First-principles data

rock-salt gallium(III) phosphide [Fm$\bar{3}$m] by PET-MAD-S 1.6 (machine-learned potential) → volume per atom 17 Å3/atom [observed: GaP (F-43m): volume = 20.24 Å³/atom (diffraction)]
trigonal RuRhCoAl [P3m1] by GGA-PBEsol → volume per atom 13 Å3/atom
orthorhombic Cs$_{2}$Te$_{3}$ [Cmc2$_{1}$] by r²SCAN → volume per atom 47 Å3/atom
rhombohedral CuBiS$_{2}$ [R$\bar{3}$m] by GGA-PBEsol → volume per atom 27 Å3/atom [observed: CuBiS2 (Pnma): volume = 21.85 Å³/atom (diffraction)]
monoclinic ordered Sn$_{2.5}$Si$_{0.5}$N$_{4}$ [Pm] by MS2 → volume per atom 15 Å3/atom
WC-type vanadium mononitride [P$\bar{6}$m2] by PET-OMAD-S (machine-learned potential) → volume per atom 8 Å3/atom [observed: VN (Fm-3m): volume = 8.79 Å³/atom (diffraction)]
monoclinic ordered Cd$_{0.5}$Zn$_{0.5}$S$_{0.75}$Se$_{0.25}$ [Cm] by HSE → volume per atom 23 Å3/atom
monoclinic Y$_{3}$Sc$_{3}$AsS$_{5}$ [Cm] by HISS → volume per atom 20 Å3/atom
tetragonal K$_{4}$AgCl$_{5}$ [I4] by PET-OMAD-S (machine-learned potential) → volume per atom 28 Å3/atom
triclinic ordered CuAlSeTe$_{0.5}$S$_{0.5}$ [P1] by r²SCAN → volume per atom 22 Å3/atom
Au3Bi5Sb [P31m] by GGA-PBEsol → volume per atom 26 Å3/atom
CoPt4Cu7 [P2/m] by r²SCAN → volume per atom 13 Å3/atom
Rh3CuAl2 [P4/mmm] by GGA-PBEsol → volume per atom 13 Å3/atom
tetragonal PdCoIn$_{4}$ [P4/mmm] by HSE12s → volume per atom 20 Å3/atom
tetragonal Y$_{2}$Ge$_{3}$N$_{4}$O$_{3}$ [P$\bar{4}$2$_{1}$m] by MACE-MPA-0 (machine-learned potential) → volume per atom 13 Å3/atom
SrCaZnP2 [Cmc21] by HSE → volume per atom 23 Å3/atom